{"formula": "Ba1 I2 P1 Y1", "sg": "P-6m2", "case": "at 6 GPa", "xc": "DFT-LDA", "volume per atom [Å^3/atom]": 35}
{"formula": "Sn2Ge3Se5", "sg": "C2/m", "case": "-2% biaxial strain in the (001) plane", "xc": "PET-OMAD-S (machine-learned potential)", "volume per atom [Å^3/atom]": 23}
{"formula": "Cu2 Ni1", "sg": "Fm-3m", "xc": "DFT (PBE)", "volume per atom [Å^3/atom]": 14}
{"formula": "Al1 Cu1", "sg": "Cmmm", "xc": "DFT (PBEsol)", "volume per atom [Å^3/atom]": 13, "experiment": "Al1 Cu1 (C2/m): volume = 14.03 Å³/atom (diffraction)"}